Ti₂HgCl₄ (C2/m); rVV10; VRH shear modulus G: 10.28 GPa; E_VRH: 26.54 GPa; ν (Hill average): 0.291; longitudinal sound speed in the polycrystalline material: 2.890 km/s; S-wave velocity of the polycrystalline material: 1.570 km/s
Ga₂AlP₃ (P3m1); DFT-r2SCAN; minimum optical phonon frequency ω_min at the Γ point (imaginary modes negative): 52.90 cm⁻¹
Cu₃Au₂Sn (C2/m); r2SCAN+SOC; volume per atom: 15.5 A^3/atom
ordered In₀.₅Al₀.₅N (R3̄m), (0001) plane strained biaxially by +1.2%; DFT-r2SCAN (remark: doubtful); κl,avg (300 K): 10.52 W/m·K; 300 K lattice thermal conductivity (LTC) transverse to the c axis: 9.761 W/m·K; c-axis component of the lattice thermal conductivity tensor at room temperature: 12.04 W/m·K; orientation-averaged phonon thermal conductivity at room temperature for isotopically pure material: 10.53 W/m·K
Sc₂Co₅IrB₄ (Cmmm); LAK; D(E) averaged from about 0.4 eV below to about 0.4 eV above EF: 0.473 states/eV per atom
Ga₂AlBN₄ (P4̄2m); PET-OMAD-S (machine-learned potential); minimum optical phonon frequency ω_min at the Γ point (imaginary modes negative): 191.5 cm⁻¹; κl,avg (300 K): 79.16 W/m·K; 300 K lattice thermal conductivity (LTC) transverse to the c axis: 85.53 W/m·K; c-axis component of the lattice thermal conductivity tensor at room temperature: 66.41 W/m·K; orientation-averaged phonon thermal conductivity at room temperature for isotopically pure material: 86.17 W/m·K
CaFeMnGe₂ (I4̄m2); DFT (LDA); magnetic moment per atom: 0.58 μB/atom
10H-ZnS (P63mc), +1.5% biaxial strain in the (11-20) plane; DD-r2SCANH; computed smallest direct gap: 3.777 eV [experiment: ZnS (sphalerite, F-43m): band gap = 3.8 eV (p-type)]
Cd₂SPo (I4̄2d); rVV10; ΔEf: -0.43 eV per atom
Hf3W3Ge2Si (P-62m); DFT-PBEsol; D(E) averaged from about 0.2 eV below to about 0.2 eV above EF: 0.936 states/eV per atom; VRH shear modulus G: 94.48 GPa; E_VRH: 244.9 GPa; c11: 319.5 GPa; c12: 143.6 GPa; c13: 152.5 GPa
Li₂AgIrCl₆ (P3̄m1); DFT-PBEsol; minimum optical phonon frequency ω_min at the Γ point (imaginary modes negative): -60.74 cm⁻¹; mean high-frequency relative permittivity: 2.886; directionally averaged long-wavelength refractive index: 1.699
ordered In₀.₈Ga₀.₂As₀.₈Sb₀.₂ (R3m); DFT (LDA); ΔEf: -0.16 eV per atom
Ti₂S (P6₃/mmc); DFT-r2SCAN; D(E) averaged from about 0.2 eV below to about 0.2 eV above EF: 0.701 states/eV per atom
TiRu₂RhAl₂ (Cmmm); MACE-MPA-0 (machine-learned potential) (remark: without LO-TO splitting); maximum zone-center phonon frequency (no LO-TO splitting): 315 cm⁻¹
Co₂RuSi₂ (I4/mmm), +2% equibiaxial strain in (001), other strain components zero; DFT-PBEsol; magnetic moment per atom: 0.18 μB/atom
TlPdF₃ (Pm3̄m); MS0; D(E) averaged from about 0.4 eV below to about 0.4 eV above EF: 0.283 states/eV per atom
stannite-type copper cadmium tin selenide, +1.5% [001] uniaxial strain; DFT-PBEsol; volume per atom: 24.1 A^3/atom [experiment: unstrained Cu2CdSnSe4 (I-42m): volume = 24.26 Å³/atom (diffraction)]
NbV₂Si₆ (C222); r2SCAN+SOC; D(E) averaged from about 0.2 eV below to about 0.2 eV above EF: 0.466 states/eV per atom
ordered Rb₀.₅Cs₂.₅P (P3m1); DFT-HSE06; ΔEf: -0.14 eV per atom
GaAlBP₃ (P3m1), +1.5% equibiaxial strain in (0001), other strain components zero; GW (G0W0 from HSE06); computed smallest direct gap: 2.099 eV
V2Pd5Pt (I4/mmm); RPA@PBEsol (remark: doubtful: it includes the strain energy of another functional's geometry); VPt₃–VPd₃ mixing energy (Pm3̄m endmembers as reference): -30.91 meV/atom
scandium(III) selenide (Pnma); DFT-r2SCAN; computed Eg: 0.49 eV [experiment: Sc2Se3 (Fddd): band gap = 2.13 eV]
ZrIr₂Ga (I4/mmm); DFT-PBEsol; minimum optical phonon frequency ω_min at the Γ point (imaginary modes negative): 123.0 cm⁻¹; phonon-limited basal-plane resistivity at room temperature: 36.95 μΩ-cm; phonon contribution to the c-axis resistivity at room temperature: 4.136 μΩ-cm; electron-phonon coupling constant λ: 0.237; electron mean free path at room temperature: 14.46 nm
Ag₂HgSiTe₄ (I4̄2m); TASK; hole effective mass mh* harmonically averaged over directions: 0.179 m_0
hcp aluminum (P6₃/mmc), -1.6% [0001] uniaxial strain; HISS; minimum optical phonon frequency ω_min at the Γ point (imaginary modes negative): 159.5 cm⁻¹
RbB₃S₅ (P1); HISS+SOC; computed smallest direct gap: 4.064 eV
V (Im-3m), -1.5% uniaxial strain along [111]; PBEsol+DMFT; computed Eg: 0.00 eV [experiment: unstrained V (Im-3m): band gap = 0 eV (a metal, no gap)]
ordered Sn₀.₂₅Si₀.₂₅Ge₀.₅ (Fmm2); r2SCAN+SOC; D(E) averaged from about 0.2 eV below to about 0.2 eV above EF: 0.022 states/eV per atom
trigonal lithium niobate, +1.2% shear deformation between [0001] and [11̄00]; DFT-PBEsol; total (electronic + ionic) dielectric constant: 38.5 [experiment: unstrained LiNbO3 (R3c): static permittivity = 28 (single crystal, 298 K, component along modulating field)]
Mg₂SiGe₂ (Cm); DFT-HSE06; ΔEf: 0.10 eV per atom
MgCu2GeTe4 (I-42m), at 2 GPa; PET-OMat-S (machine-learned potential) (remark: without LO-TO splitting); maximum zone-center phonon frequency (no LO-TO splitting): 268 cm⁻¹
RhAu₂Zn₄ (I4/mmm); DFT-PBEsol; bulk resistivity at room temperature: 16.3 μΩ-cm